- Co2Zn3 [P4132, No. 213]: DFT (r2SCAN) largest local moment 1.68 μB, volume magnetization μ0M 0.59 T, modulus of the electron spin polarization P(EF) 30 %, energy of the lowest non-ferromagnetic order relative to the ferromagnetic state 70 meV per magnetic atom
- LiFeSb2O7 [C2221]: r2SCAN+U largest local moment 3.99 μB, volume magnetization μ0M 0.00 T, energy of the lowest non-ferromagnetic order relative to the ferromagnetic state -82 meV per magnetic atom
- Ca4Tc5O20 [C2/c, No. 15]: DFT (r2SCAN) (remark: the magnetic order is undecided) largest local moment 0.30 μB, volume magnetization μ0M 0.09 T, modulus of the electron spin polarization P(EF) 100 %, energy of the lowest non-ferromagnetic order relative to the ferromagnetic state 3 meV per magnetic atom
- PbCu4Au3O12 [Im-3]: DFT (r2SCAN) largest local moment 0.74 μB, volume magnetization μ0M 0.00 T, modulus of the electron spin polarization P(EF) 0.00 %, energy of the lowest non-ferromagnetic order relative to the ferromagnetic state -95 meV per magnetic atom
- CrCo2Pt4 [C2/m]: DFT (r2SCAN) largest local moment 3.06 μB, volume magnetization μ0M 0.22 T, modulus of the electron spin polarization P(EF) 54 %, energy of the lowest non-ferromagnetic order relative to the ferromagnetic state -67 meV per magnetic atom
- KMo2O5 [P-1, No. 2]: r2SCANh largest local moment 0.27 μB, volume magnetization μ0M 0.01 T
- FeCr3N2 [P4/nmm, No. 129]: DFT (r2SCAN) (remark: the magnetic order is undecided) largest local moment 2.72 μB, volume magnetization μ0M 0.00 T, modulus of the electron spin polarization P(EF) 0.00 %
- MnPd4 [I4/m, No. 87]: DFT (r2SCAN) largest local moment 4.22 μB, volume magnetization μ0M 0.00 T, modulus of the electron spin polarization P(EF) 0.00 %, energy of the lowest non-ferromagnetic order relative to the ferromagnetic state -38 meV per magnetic atom
- Sr3LaMnCrO8 [Amm2, No. 38]: r2SCAN+U largest local moment 2.51 μB, volume magnetization μ0M 0.00 T, energy of the lowest non-ferromagnetic order relative to the ferromagnetic state -89 meV per magnetic atom
- Ni3Be2 [I4/mmm]: DFT (r2SCAN) (remark: the magnetic order is undecided) largest local moment 0.83 μB, volume magnetization μ0M 0.18 T, modulus of the electron spin polarization P(EF) 34 %, energy of the lowest non-ferromagnetic order relative to the ferromagnetic state 0.0 meV per magnetic atom
- SrRuO3 [P-6m2]: DFT (r2SCAN) largest local moment 0.63 μB, volume magnetization μ0M 0.00 T, energy of the lowest non-ferromagnetic order relative to the ferromagnetic state -30.6 meV per magnetic atom; vs experiment: SrRuO3 (Pnma): ordered moment = 1.4 μB (for Ru, neutron powder diffraction); SrRuO3 (orthorhombic, Pnma): saturation magnetisation = 0.25 T (0 K)
- Sr16Co7PdMo8O48 [P-1, No. 2]: r2SCAN+U largest local moment 2.61 μB, volume magnetization μ0M 0.03 T, energy of the lowest non-ferromagnetic order relative to the ferromagnetic state -9 meV per magnetic atom
- CuMg5O6 [C2/m, No. 12]: hybrid DFT (HSE06) largest local moment 0.76 μB, volume magnetization μ0M 0.00 T, energy of the lowest non-ferromagnetic order relative to the ferromagnetic state -2 meV per magnetic atom
- Na11V4O16 [Pm, No. 6]: r2SCAN+U (remark: the magnetic order is undecided) largest local moment 0.34 μB, volume magnetization μ0M 0.02 T, modulus of the electron spin polarization P(EF) 91 %, energy of the lowest non-ferromagnetic order relative to the ferromagnetic state 1 meV per magnetic atom
- Mn4NiTe2 [I4/mcm, No. 140]: DFT (r2SCAN) largest local moment 3.90 μB, volume magnetization μ0M 0.00 T, modulus of the electron spin polarization P(EF) 0.00 %, energy of the lowest non-ferromagnetic order relative to the ferromagnetic state -11 meV per magnetic atom
- Co12Al11P [C2/m]: DFT (r2SCAN) largest local moment 0.73 μB, volume magnetization μ0M 0.00 T, modulus of the electron spin polarization P(EF) 0.00 %, energy of the lowest non-ferromagnetic order relative to the ferromagnetic state -22 meV per magnetic atom
- Ni13Pt11 [I4/mmm, No. 139]: DFT (r2SCAN) largest local moment 1.01 μB, volume magnetization μ0M 0.59 T, modulus of the electron spin polarization P(EF) 61 %, energy of the lowest non-ferromagnetic order relative to the ferromagnetic state 27 meV per magnetic atom
- TiTaCo [I4mm, No. 107]: DFT-PBEsol (remark: the magnetic order is undecided) largest local moment 0.39 μB, volume magnetization μ0M 0.00 T, modulus of the electron spin polarization P(EF) 0.00 %, energy of the lowest non-ferromagnetic order relative to the ferromagnetic state -1 meV per magnetic atom
- Y4Co7Ga [R-3m, No. 166]: DFT (r2SCAN) (remark: the magnetic order is undecided) largest local moment 1.70 μB, volume magnetization μ0M 0.53 T, modulus of the electron spin polarization P(EF) 12 %, energy of the lowest non-ferromagnetic order relative to the ferromagnetic state 3 meV per magnetic atom
- HgMnTeO6 [P321]: r2SCAN+U largest local moment 2.76 μB, volume magnetization μ0M 0.33 T, energy of the lowest non-ferromagnetic order relative to the ferromagnetic state 7 meV per magnetic atom
- Y2ScSi2 [Pnma]: DFT (r2SCAN) (remark: the magnetic order is undecided) largest local moment 0.15 μB, volume magnetization μ0M 0.09 T, modulus of the electron spin polarization P(EF) 74 %
- CrCoB8 [P2/m, No. 10]: DFT (r2SCAN) largest local moment 0.73 μB, volume magnetization μ0M 0.00 T, modulus of the electron spin polarization P(EF) 0.00 %, energy of the lowest non-ferromagnetic order relative to the ferromagnetic state -21 meV per magnetic atom
- Mn3Al2Bi [P4/nmm, No. 129]: DFT (r2SCAN) largest local moment 3.69 μB, volume magnetization μ0M 0.00 T, modulus of the electron spin polarization P(EF) 0.00 %, energy of the lowest non-ferromagnetic order relative to the ferromagnetic state -46 meV per magnetic atom
- Co2Ni3 [P4132, No. 213]: DFT (r2SCAN) largest local moment 1.96 μB, volume magnetization μ0M 1.26 T, modulus of the electron spin polarization P(EF) 73 %, energy of the lowest non-ferromagnetic order relative to the ferromagnetic state 145 meV per magnetic atom; vs experiment: Ni0.6Co0.4 (alloy, fcc, Fm-3m): saturation magnetisation = 1.16 T